Calculated properties

According to MACE-MPA-0 (machine-learned potential), HgZn₃S₄ (space group #8) (at 0.5 GPa) (remark: without LO-TO splitting) has a top zone-centre optical mode of 308 1/cm. At the optB88-vdW level, rhombohedral BaBiO₃ (remark: without LO-TO splitting) shows a top zone-centre optical mode of 448 1/cm. Experiment gives BaBiO3 (breathing-distorted perovskite, C2/m) a highest zone-centre phonon of 565 cm⁻¹ (Raman scattering). At the r2SCAN meta-GGA level, Cs₂Li₄Br₅Cl (space group #121) (+1.2% shear strain between [100] and [001]) (remark: without LO-TO splitting) shows a top zone-centre optical mode of 375 1/cm. At the DFT (PBEsol) level, Lu₂Rh₃Ge (space group #166) (remark: without LO-TO splitting) shows a top zone-centre optical mode of 317 1/cm. According to r2SCAN meta-GGA, RbAg₃Te₂ (space group #164) (+1.6% biaxial strain in the (0001) plane) (remark: without LO-TO splitting) has a top zone-centre optical mode of 221 1/cm. At the r2SCAN meta-GGA level, SbRhF₆ (space group #148) (remark: without LO-TO splitting) shows a top zone-centre optical mode of 520 1/cm. According to r2SCAN meta-GGA, beta-Si₃N₄ (at 6 GPa) (remark: without LO-TO splitting) has a top zone-centre optical mode of 1096 1/cm. In the lab, Si3N4 (P63/m) at ambient pressure shows a highest zone-centre phonon of 1047 cm⁻¹ (Raman). At the PET-OMat-S (machine-learned potential) level, Ag₂CdGeS₂Te₂ (space group #42) (remark: without LO-TO splitting) shows a top zone-centre optical mode of 299 1/cm. According to HSE06 hybrid DFT, CoPS (space group #31) (+2% uniaxial strain along [100]) (remark: without LO-TO splitting) has a top zone-centre optical mode of 503 1/cm. At the DFT (PBEsol) level, Ge₃Si₆C (space group #8) (+3% uniaxial strain along [001], other dimensions held) (remark: without LO-TO splitting) shows a top zone-centre optical mode of 602 1/cm. According to PET-MAD-S 1.6+D3(BJ) (machine-learned potential), Ba₂SrNP (space group #123) (remark: without LO-TO splitting) has a top zone-centre optical mode of 220 1/cm. According to HSE06 hybrid DFT, CaLiPb (space group #139) (remark: without LO-TO splitting) has a top zone-centre optical mode of 347 1/cm. According to DFT (PBEsol), NaAgHgGeSSe3 (space group P1) (-2% biaxial strain in the (010) plane) (remark: without LO-TO splitting) has a top zone-centre optical mode of 361 1/cm. At the DFT (PBEsol) level, Ca₂ZnNi₂ (space group #71) (remark: without LO-TO splitting) shows a top zone-centre optical mode of 222 1/cm. At the r2SCAN meta-GGA level, Li₂CdGeSe₂Te₂ (space group #42) (-1% biaxial strain in the (010) plane) (remark: without LO-TO splitting) shows a top zone-centre optical mode of 374 1/cm. At the PET-OMat-S (machine-learned potential) level, MgCd3SeTe3 (space group R3m) (+3.6% shear strain between [11-20] and [0001]) (remark: without LO-TO splitting) shows a top zone-centre optical mode of 244 1/cm. At the DFT-LDA level, GaBAsSb (space group #25) (remark: without LO-TO splitting) shows a top zone-centre optical mode of 566 1/cm. At the DFT (PBEsol) level, NbRhCoZn (space group #119) (at 20 GPa) (remark: without LO-TO splitting) shows a top zone-centre optical mode of 271 1/cm. At the r2SCAN meta-GGA level, In₃Al₂P₄As (space group #160) (remark: without LO-TO splitting) shows a top zone-centre optical mode of 446 1/cm. According to HSE06 hybrid DFT, SrCa₂Zn₃ (space group #123) (remark: without LO-TO splitting) has a top zone-centre optical mode of 169 1/cm. According to HSE06 hybrid DFT, ScTe (space group #194) (+1.6% biaxial strain in the (0001) plane) (remark: without LO-TO splitting) has a top zone-centre optical mode of 220 1/cm. According to DFT (PBEsol), Ca₃GeS₄ (space group #25) (remark: without LO-TO splitting) has a top zone-centre optical mode of 284 1/cm. According to PET-OMat-S (machine-learned potential), D03 Fe₃Ga (space group #225) (remark: without LO-TO splitting) has a top zone-centre optical mode of 267 1/cm. At the PET-OMAD-S+D3(BJ) (machine-learned potential) level, Sn₃S₅Se (space group #157) (+0.75% biaxial strain in the (0001) plane) (remark: without LO-TO splitting) shows a top zone-centre optical mode of 320 1/cm.